Comparing methods with experiment: volume

La2CuInSe5 (Pnma): lab: 24.26 Å³/atom (295 K, diffraction) | calculated: r²SCAN 24.54 Å³/atom; HSE06 24.43 Å³/atom
Ca2SiO4 (P21/c): lab: 14.02 Å³/atom (298 K, diffraction) | calculated: r²SCAN 12.34 Å³/atom
ErOs2Si2 (I4/mmm): lab: 16.31 Å³/atom (diffraction) | calculated: r²SCAN 16.44 Å³/atom; PBE 16.68 Å³/atom; PBEsol 16.36 Å³/atom
Cs2Se3 (Cmc21): lab: 37.86 Å³/atom (diffraction) | calculated: the RPA on the volume (on PBEsol's orbitals) 37.96 Å³/atom; PBE 40.71 Å³/atom; LDA 33.22 Å³/atom
Li2MoO4 (R-3): lab: 13.49 Å³/atom (150 K, diffraction) | calculated: r²SCAN 13.42 Å³/atom; PBE0 13.56 Å³/atom; PBEsol 13.48 Å³/atom
Nb5As3 (Pnma): lab: 16.90 Å³/atom (diffraction) | calculated: r²SCAN 17.07 Å³/atom
C9H4OF4 (P1): lab: 11.08 Å³/atom (120 K, diffraction) | calculated: r²SCAN+rVV10 10.28 Å³/atom
Na5ReO6 (C2/m): lab: 10.83 Å³/atom (diffraction) | calculated: PBEsol 12.01 Å³/atom; r²SCAN 11.83 Å³/atom; SevenNet-0 (machine-learned potential) 12.48 Å³/atom